DFT results

Within r2SCAN, ZnC₄H₄SeS₃ [P1] is found to have a highest zone-center phonon frequency of the computed cell of 3083 cm-1 and a formation energy referenced to the C2 phases of ZnC₄H₄S₄ and ZnC₄H₄Se₄ of 1.291 meV per atom. Ba₂CrO₆Ta [Fm3̄m] was studied in HSE06 (remark: not the ground state), where its net magnetization equals 0.30 μB/atom. Ag₄Al₂CuZn [Cmmm] was studied in vdW-DF-cx, where its density of states within about 0.2 eV of the Fermi energy equals 0.226 states/eV per atom. Within r2SCAN, As₄B₄InN [R3m] (-1.2% biaxial strain parallel to (101̄0)) (remark: without LO-TO splitting) is found to have a highest phonon wavenumber at q = 0 (without LO–TO splitting) of 968 cm-1. Within HSE06, Pt2AuAl [P4/mmm] is found to have a calculated electronic band gap of 0.00 eV. Cd₂CuTi₆ [Fmmm] (ε_[010] = +2.25%, uniaxial) was studied in LDA, where its density of states within about 0.2 eV of the Fermi energy equals 0.876 states/eV per atom. Within WC, N₂VZr [Pmma] (lattice parameters set to ZrTiN₂ values) is found to have a density of states within about 0.2 eV of the Fermi energy of 0.560 states/eV per atom, a spin polarisation near the Fermi level of 9.64 % and a highest spin moment of any atom of 0.610 μB. Cd6S2Te3Se [P1] was studied in LDA, where its me* equals 0.07 m_e. PSZr [P4/nmm] was studied in r2SCAN, where its lattice parameter a equals 3.609 Å, its c-axis lattice parameter equals 7.842 Å, its density ρ equals 5.014 g/cm3 and its average nearest-neighbor distance equals 2.656 Å. Within r2SCAN, AgCuF₆ [P312] (strained +2.4% in shear between [112̄0] and [11̄00]) is found to have a calculated electronic band gap of 0.75 eV. As measured, Mn3Si (Fm-3m) has a volume of 11.67 Å³/atom (diffraction). Mn₃Si [Pm3̄m] was studied in HSE06 (remark: doubtful), where its volume per atom equals 15.7 Å³ per atom. Ta2Se5 [Cmmm] was studied in optB86b-vdW, where its volume per atom equals 28.2 Å³ per atom. Within PBEsol, CGeW₂ [R3m] is found to have a θD from the mean sound velocity of 320.7 K. CdHgS2 [C2] was studied in r2SCAN, where its volume per atom equals 22.8 Å³ per atom. Au₂CdSn [Pm] was studied in HSE06 (remark: doubtful: it includes the strain energy of another functional's geometry), where its ΔHf equals -0.13 eV per atom. SrPb3Ga4O10 [P1] was studied in PBEsol, where its volume per atom equals 13.5 Å³ per atom.